PBE0 run on CsKPb2I6 [P4/mmm] finished: computed band gap = 2.58 eV
SevenNet-0 (machine-learned potential) run on ordered Ge₀.₂₅Si₀.₇₅ [P3m1], biaxial ε∥ = -1%, (101̄0) plane finished: energy relative to the unstrained cell = 1.948 meV/atom, mean in-plane stress, positive in tension = -1.498 GPa
PBEsol run on ordered Pd₂Ge₀.₅Sn₀.₅ [P6̄m2] finished: volume = 15.6 Å³ per atom
LDA run on FeMnNiPd [Cmmm], under 1.5 GPa finished: net moment = 0.83 μB per atom
PW91 run on ordered PbZr₀.₅Ti₀.₅O₃ [R3m] (remark: doubtful: it includes the strain energy of another functional's geometry) finished: energy relative to the I4mm structure = 1.38 meV/atom
PBEsol+D3(BJ) run on alpha-OSn finished: computed band gap = 0.00 eV [measured: band gap = 0.7 eV (indirect, approximate)]
vdW-DF-cx run on MoSe₂TaTe₂ [P6̄m2], biaxial ε∥ = +2.4%, (0001) plane finished: density of states within about 0.2 eV of the Fermi level = 0.629 states/eV per atom
r2SCAN run on ordered Sn₀.₂₅Si₀.₂₅Ge₀.₅ [I4̄2d], biaxial ε∥ = -3%, (001) plane finished: computed band gap = 0.51 eV
rev-vdW-DF2 run on CO₄Si [Cmmm] (remark: without LO-TO splitting) finished: top optical phonon = 976 cm⁻¹
PBEsol run on GeHf₂O₆ [I4/mmm] finished: volume = 10.2 Å³ per atom
PBE run on LaO₃Y [P3m1] finished: computed band gap = 3.99 eV
PBEsol run on CuHgSTe [P3m1] finished: density of states within about 0.2 eV of the Fermi level = 0.430 states/eV per atom, mean Fermi velocity = 4.722 10⁵ m/s
r2SCAN run on zinc-blende SiGe [F-43m], at 2 GPa finished: enthalpy relative to the wurtzite structure = -14.28 meV/atom
PW91 run on NiSi [Pmmn], under 8 GPa finished: density of states within about 0.2 eV of the Fermi level = 0.273 states/eV per atom, mean Fermi velocity = 5.811 10⁵ m/s
RPBE+D3 run on zinc-blende GaN finished: volume = 11.7 Å³ per atom [measured: GaN (P63mc): volume = 11.52 Å³/atom (diffraction)]
GW (G0W0 from PBE) run on Al₂N₄ZnZr [Pm] finished: computed band gap = 3.54 eV
MACE-MPA-0 (machine-learned potential) run on ordered Hf₀.₂Zr₀.₈N [I4/m] finished: lowest optical phonon at the zone centre (negative if imaginary) = 106.8 cm⁻¹
PBE run on 24R-CSi, -1.2% [11̄00] uniaxial strain finished: energy relative to the unstrained cell = 2.208 meV/atom, uniaxial stress, positive in tension = -5.560 GPa
PBE run on ordered TiReS₃.₅Se₀.₅ [P3m1] (remark: doubtful) finished: density of states within about 0.4 eV of the Fermi level = 0.566 states/eV per atom
PBEsol run on Al₂Ga₃InN₆ [Cm] finished: hole mass (harmonic mean over directions) = 0.586 m_e
HSE03 run on GeO₄Ti [P3̄m1] finished: computed smallest direct gap = 4.359 eV
PBE+D3(BJ) run on 3R-NbS2 [R3m] finished: density of states within about 0.2 eV of the Fermi level = 0.859 states/eV per atom, mean Fermi velocity = 2.487 10⁵ m/s, Drude plasma energy (mean over directions) = 3.155 eV, Drude plasma energy (in the basal plane) = 3.642 eV, Drude plasma energy (along c) = 1.828 eV, resistivity times mean free path, ρλ (mean over directions) = 14.66 10⁻¹⁶ Ω m²
r2SCAN run on BaO₆PbSn₂ [Amm2], biaxial ε∥ = -0.5%, (001) plane (remark: without LO-TO splitting) finished: top optical phonon = 718 cm⁻¹
SevenNet-0 (machine-learned potential) run on ordered Al₀.₂₅Sc₀.₅In₀.₂₅N [P4/mmm] finished: lowest optical phonon at the zone centre (negative if imaginary) = -329.2 cm⁻¹